Computed values

At the PBEsol level, tetragonal CsRu₂As₂ in I4/mmm shows a V/N of 23.3 Å3/atom.
According to PBEsol, monoclinic NbMo₂Al₈ in C2/m has a V/N of 15.2 Å3/atom.
At the WC level, rhombohedral LaLuO₃ in R3̄ shows a V/N of 15.3 Å3/atom.
At the HSE12s level, NaLiB12C2 in Pm shows a V/N of 7.6 Å3/atom.
According to r2SCAN+rVV10, trigonal Mg₂Ga₂S₅ in P3̄m1 has a V/N of 19.8 Å3/atom.
At the r2SCAN level, monoclinic Sc₆AlN₇ in C2/m shows a V/N of 11.0 Å3/atom.
According to PET-MAD-S 1.6 (machine-learned potential), tetragonal Mg₃Sc₄Hf in P4/mmm has a V/N of 23.6 Å3/atom.
According to mBEEF, tetragonal CaTiO₃ in I4/mcm has a V/N of 11.3 Å3/atom. Measurements on it find a volume of 11.76 Å³/atom (298 K, diffraction).
At the EAM (force field) level, tetragonal Cu₈Al in I4/mmm shows a V/N of 12.0 Å3/atom.
According to HSE06, orthorhombic ordered Cu₂ZnSi₀.₅Ge₀.₅S₄ in Amm2 has a V/N of 18.5 Å3/atom.
According to PBEsol, triclinic ordered Hf₁.₅Zr₁.₅O in P1 has a V/N of 17.0 Å3/atom.
According to PET-MAD-S 1.6 (machine-learned potential), cubic TiPdZn₂ in F4̄3m has a V/N of 14.5 Å3/atom.
According to PET-MAD-S 1.6+D3(BJ) (machine-learned potential), cubic Fr₂KYBr₆ in Fm3̄m has a V/N of 40.5 Å3/atom.
According to r2SCAN, tetragonal Hf₄SiP in P4/mcc has a V/N of 18.1 Å3/atom.
According to PET-OMAD-S (machine-learned potential), monoclinic ordered Ga₀.₅In₀.₅As₀.₅Sb₀.₅ in P2/m has a V/N of 28.9 Å3/atom.
At the PBEsol level, CoNiAuCuN in Pmmm shows a V/N of 11.0 Å3/atom.
At the rev-vdW-DF2 level, tetragonal Ba₅Pb₃O₈ in I4mm shows a V/N of 19.6 Å3/atom.
According to SevenNet-l3i5 (machine-learned potential), SrRuPb2O6 in P21/c has a V/N of 15.4 Å3/atom.
At the PET-MAD-S 1.6 (machine-learned potential) level, orthorhombic AgCu₆Ga in Amm2 shows a V/N of 12.6 Å3/atom.
At the r2SCAN+SOC level, monoclinic Si₃CSn₂ in Cm shows a V/N of 20.3 Å3/atom.
According to SevenNet-l3i5 (machine-learned potential), cubic TiRu₂Si in Fm3̄m has a V/N of 13.5 Å3/atom.
According to r2SCAN, β-Ge₃N₄ has a V/N of 12.4 Å3/atom.
According to r2SCAN, tetragonal ZrPbO₄ in I4₁md has a V/N of 13.5 Å3/atom.
According to PET-OMat-S (machine-learned potential), rhombohedral La₄Zn₃Ga in R3̄m has a V/N of 26.7 Å3/atom.